1. monoclinic Ru6CuRhAl16 (C2/m, no. 12), (001)-plane biaxial strain: +3%: DFT (PBEsol) calculated band gap 0.00 eV
2. orthorhombic ordered HgS0.5Se0.5 (Pmmn, no. 59): DFT-LDA calculated band gap 0.00 eV
3. rhombohedral ordered Mg0.5Hg0.5MnTe2 (R3m, no. 160): hybrid DFT (HSE06) (remark: not the ground state) calculated band gap 1.23 eV
4. monoclinic Pd4Cu3Sn2 (C2/m, no. 12), (100)-plane biaxial strain: -1%: DFT (r2SCAN) calculated band gap 0.00 eV
5. monoclinic GaAlNSb (Cm, no. 8), ordering with Cm symmetry, 58% of pairs unlike: hybrid DFT (HSE06) (remark: doubtful: a label or description may not fit the structure that was computed) calculated band gap 0.00 eV
6. tetragonal Ba2Au2STeF2 (P4mm, no. 99): hybrid DFT (HSE06) calculated band gap 1.44 eV
7. rhombohedral MgCrH6 (R-3, no. 148): DFT (PBEsol) calculated band gap 0.00 eV
8. Sc6FeAg2 (Amm2), +1.6% biaxial strain in the (010) plane, other dimensions held: DFT (PBEsol) calculated band gap 0.00 eV
9. trigonal ordered Sn2PbS0.5Te2.5 (P3m1, no. 156), under uniaxial strain of +1.5% in the [11-20] direction: MS2 (remark: doubtful: the cells may differ in a second way, such as a distortion that only some of them made, so their differences needn't come from the stated change) calculated band gap 0.23 eV
10. YIn2AlP4 (I4/mmm): hybrid DFT (HSE06) calculated band gap 0.00 eV
11. AlB2-type HfB2 (P6/mmm, no. 191): DFT (PBEsol) calculated band gap 0.00 eV; vs lab value: band gap 0 eV (a metal, no gap)
12. orthorhombic SbVO4 (Cmc2_1, no. 36): B3LYP calculated band gap 3.01 eV
13. tetragonal NbMo7 (P4/mmm, no. 123), under 10 GPa pressure: hybrid DFT (HSE06) calculated band gap 0.00 eV
14. trigonal Zr2TiSn2Se10 (P3m1, no. 156), uniaxially strained by -2.4% along [1-100], zero transverse strain: HSE06+D3 calculated band gap 0.67 eV
15. tetragonal Zr4MoN4 (I4/m, no. 87), (001)-plane biaxial strain: -1.5%: DFT (r2SCAN) calculated band gap 0.00 eV
16. Nb3VRh4 (I4/mmm): hybrid DFT (HSE06) calculated band gap 0.00 eV
17. corundum-type Mg4Ta2O9, under 6 GPa pressure: TPSSh calculated band gap 5.38 eV
18. tetragonal BaSr2AlO4F (I4/mcm, no. 140), (110)-plane biaxial strain: -1.6%: DD-PBE0 calculated band gap 7.36 eV
19. Ga3AlPAs3 (Pmm2): HSE12s+SOC calculated band gap 1.83 eV
20. tetragonal LaIrGe3 (I4mm, no. 107): DFT (PBEsol) calculated band gap 0.00 eV; vs lab value: band gap 0 eV (a metal, no gap)
21. orthorhombic W3C (Pnma, no. 62): HISS calculated band gap 0.00 eV
22. rhombohedral CsLaSeTe (R3m, no. 160), cell parameters taken from CsLaSTe: hybrid DFT (HSE06) calculated band gap 2.25 eV
23. rhombohedral SrBiFeSnO6 (R3, no. 146): B1WC (remark: not the ground state) calculated band gap 2.70 eV
24. antiperovskite Ca3SnO (Pm-3m), -1.5% biaxial strain in the (110) plane: hybrid DFT (HSE06) calculated band gap 0.32 eV
25. C12H4F4Cl2O2 (P-1), at 1 GPa: HSE06+D3(BJ) calculated band gap 2.17 eV
26. tetragonal AgAlSiO4 (I-4, no. 82), cell parameters taken from AgAlGeO4: DFT (PBEsol) calculated band gap 1.52 eV
27. rhombohedral SrIn (R-3m, no. 166), starting from the R-3m structure: HSE12s calculated band gap 0.00 eV
28. hexagonal Hf3Pt2PdAl3 (P-62m, no. 189): hybrid DFT (HSE06) calculated band gap 0.00 eV
29. IrBiO4 (C2/c): optB88-vdW calculated band gap 0.00 eV
30. PrNiSi (I41md): DFT (PBEsol) calculated band gap 0.00 eV
31. CdI2-type PdTe2, strained +1.5% in shear between [0001] and [1-100]: hybrid DFT (HSE06) calculated band gap 0.00 eV; vs lab value: unstrained PdTe2 (P-3m1): band gap 0 eV (a metal, no gap)
32. trigonal ZnSe (P-3m1, no. 164): hybrid DFT (HSE06) calculated band gap 2.53 eV; vs lab value: ZnSe (F-43m): band gap 2.58 eV (298 K, direct)